Calculated properties

Crystal  Symmetry  System  Functional  Volume per atom [Å³ per atom]  measured
HfScN2  #123  -  PET-OMat-S (machine-learned potential)  12  -
GaIn2Te2Se  #164  -1.5% biaxial strain in the (11-20) plane  SevenNet-0 (machine-learned potential)  28  -
RhLa2  #225  -  DFT-PBEsol  28  -
GeO2  #70  -  rigid-ion Morse (force field)  10  GeO2 (P42/mnm): volume 9.23 Å³/atom (diffraction)